First-principles data

| crystal | symmetry | functional | remark | result | experiment |
|---|---|---|---|---|---|
| Ti5Te4 | I4/m | r2SCAN+rVV10 | - | largest atomic moment 1.07 μB; magnetisation 0.00 T; size of the spin polarisation at Fermi level 0.00 %; lead of parallel spins over the best other order -27 meV per magnetic atom | - |
| Ba₄IrO₆ | R3̄c | r2SCAN meta-GGA | - | largest atomic moment 0.46 μB; magnetisation 0.00 T; lead of parallel spins over the best other order -3 meV per magnetic atom | - |
| black dioptase (CuSiO3) | R-3 | r2SCAN meta-GGA | - | largest atomic moment 0.67 μB; magnetisation 0.00 T; lead of parallel spins over the best other order -22 meV per magnetic atom | - |
| Ti₃NiZn₂ | P4/mmm | r2SCAN meta-GGA | - | largest atomic moment 0.68 μB; magnetisation 0.19 T; size of the spin polarisation at Fermi level 6 % | - |
| Y₁₆W₇ReO₄₈ | P1 | r2SCAN meta-GGA | the magnetic order is undecided | largest atomic moment 0.40 μB; magnetisation 0.01 T; lead of parallel spins over the best other order 0.0 meV per magnetic atom | - |
| FeRh₄ | I4/m | r2SCAN meta-GGA | - | largest atomic moment 3.34 μB; magnetisation 0.00 T; size of the spin polarisation at Fermi level 0.00 %; lead of parallel spins over the best other order -44 meV per magnetic atom | - |
| Bi₈MoSb₃S₁₆Br₄ | P1̄ | r2SCAN+rVV10 | - | largest atomic moment 1.91 μB; magnetisation 0.00 T; lead of parallel spins over the best other order -12 meV per magnetic atom | - |
| Cu₂₄Ti₄Mo₃ReSe₃₂ | I4̄2m | r2SCAN meta-GGA | the magnetic order is undecided | largest atomic moment 0.60 μB; magnetisation 0.01 T; size of the spin polarisation at Fermi level 51 %; lead of parallel spins over the best other order 0.0 meV per magnetic atom | - |
| Cu₃(AsO₄)₂ | P1̄ | r2SCAN meta-GGA | - | largest atomic moment 0.69 μB; magnetisation 0.00 T; lead of parallel spins over the best other order -21 meV per magnetic atom | - |
| MnFe₄Si₃ | Cmcm | r2SCAN meta-GGA | - | largest atomic moment 3.36 μB; magnetisation 0.00 T; size of the spin polarisation at Fermi level 0.00 %; lead of parallel spins over the best other order -4 meV per magnetic atom | MnFe4Si3 (alloy, P63/mcm): saturation moment per atom 0.9523 μB (20 K, vibrating-sample magnetometry) |
| Sm₂MnRhO₆ | P2₁/c | HSE06 hybrid DFT | 4f moments left out | largest atomic moment 3.25 μB; magnetisation 0.00 T; lead of parallel spins over the best other order -5 meV per magnetic atom | - |
| Co5Al6 | Immm | r2SCAN meta-GGA | the magnetic order is undecided | largest atomic moment 0.52 μB; magnetisation 0.00 T; size of the spin polarisation at Fermi level 0.00 %; lead of parallel spins over the best other order -4 meV per magnetic atom | - |
| Nb₆FeAl | Pm3̄ | r2SCAN meta-GGA | - | largest atomic moment 2.44 μB; magnetisation 0.00 T; size of the spin polarisation at Fermi level 0.00 %; lead of parallel spins over the best other order -72 meV per magnetic atom | - |
| ZrMoO4 | I41/amd | r2SCAN meta-GGA | - | largest atomic moment 1.25 μB; magnetisation 0.00 T; lead of parallel spins over the best other order -3 meV per magnetic atom | - |
| V₂In | P4/nmm | r2SCAN meta-GGA | - | largest atomic moment 1.54 μB; magnetisation 0.00 T; size of the spin polarisation at Fermi level 0.00 % | - |
| Y₂Co₂Al | Immm | r2SCAN meta-GGA | the magnetic order is undecided | largest atomic moment 1.49 μB; magnetisation 0.28 T; size of the spin polarisation at Fermi level 19 %; lead of parallel spins over the best other order 3 meV per magnetic atom | - |
| UReB₄ | Pbam | r2SCAN+rVV10 | - | largest atomic moment 1.33 μB; magnetisation 0.00 T; size of the spin polarisation at Fermi level 0.00 %; lead of parallel spins over the best other order -31 meV per magnetic atom | - |
| Sc₆Fe₂In | Immm | r2SCAN meta-GGA | - | largest atomic moment 2.23 μB; magnetisation 0.08 T; size of the spin polarisation at Fermi level 5 %; lead of parallel spins over the best other order 12 meV per magnetic atom | - |
| Pd8Pt7OsF48 | R-3 | r2SCAN0 | the magnetic order is undecided | largest atomic moment 1.52 μB; magnetisation 0.14 T; lead of parallel spins over the best other order -3 meV per magnetic atom | - |
| Ti₄InN | Cmcm | r2SCAN meta-GGA | - | largest atomic moment 0.39 μB; magnetisation 0.04 T; size of the spin polarisation at Fermi level 1 % | - |
| Co3Sn4 | C2/m | r2SCAN meta-GGA | - | largest atomic moment 1.56 μB; magnetisation 0.00 T; size of the spin polarisation at Fermi level 0.00 %; lead of parallel spins over the best other order -17 meV per magnetic atom | - |
| Lu₂₄Cu₇FeO₄₈ | P1̄ | r2SCAN meta-GGA | the magnetic order is undecided | largest atomic moment 2.48 μB; magnetisation 0.04 T; lead of parallel spins over the best other order 0.0 meV per magnetic atom | - |
| CoCrTeO6 | P21212 | r2SCAN+U+rVV10 | - | largest atomic moment 2.59 μB; magnetisation 0.00 T; lead of parallel spins over the best other order -15 meV per magnetic atom | - |
| GaIrO4 | I41md | r2SCAN meta-GGA | - | largest atomic moment 0.52 μB; magnetisation 0.00 T; size of the spin polarisation at Fermi level 0.00 %; lead of parallel spins over the best other order -19 meV per magnetic atom | - |
| Ti₅Sb | Cmmm | r2SCAN meta-GGA | - | largest atomic moment 0.87 μB; magnetisation 0.00 T; size of the spin polarisation at Fermi level 0.00 %; lead of parallel spins over the best other order -8 meV per magnetic atom | - |
| Lu₈Y₇MoO₁₈(O₂)₇ | Cm | r2SCAN meta-GGA | - | largest atomic moment 1.07 μB; magnetisation 0.06 T | - |
| CrVO₄-III | - | r2SCAN+U+rVV10 | - | largest atomic moment 2.37 μB; magnetisation 0.00 T; lead of parallel spins over the best other order -10 meV per magnetic atom | ordered moment 2.1 μB (CrVO4 type, for Cr, neutron diffraction) |
| Pb27Ti2RuO33 | P1 | r2SCAN+rVV10 | the magnetic order is undecided | largest atomic moment 0.96 μB; magnetisation 0.02 T; lead of parallel spins over the best other order -1 meV per magnetic atom | - |
| UHf₄N₅ | R3̄m | r2SCAN meta-GGA | the magnetic order is undecided | largest atomic moment 1.60 μB; magnetisation 0.00 T; size of the spin polarisation at Fermi level 0.00 %; lead of parallel spins over the best other order -4 meV per magnetic atom | - |
| Sc₅Ga₂Te₂ | Cmce | r2SCAN meta-GGA | - | largest atomic moment 0.49 μB; magnetisation 0.17 T; size of the spin polarisation at Fermi level 83 %; lead of parallel spins over the best other order 14.4 meV per magnetic atom | - |
| CeZrIn₆ | P4/mmm | DFT (PBEsol) | the magnetic order is undecided | largest atomic moment 0.42 μB; magnetisation 0.03 T; size of the spin polarisation at Fermi level 23 %; lead of parallel spins over the best other order 2 meV per magnetic atom | - |
| V5Se4S4 | C2/m | r2SCAN+rVV10 | - | largest atomic moment 1.82 μB; magnetisation 0.44 T; lead of parallel spins over the best other order 5 meV per magnetic atom | - |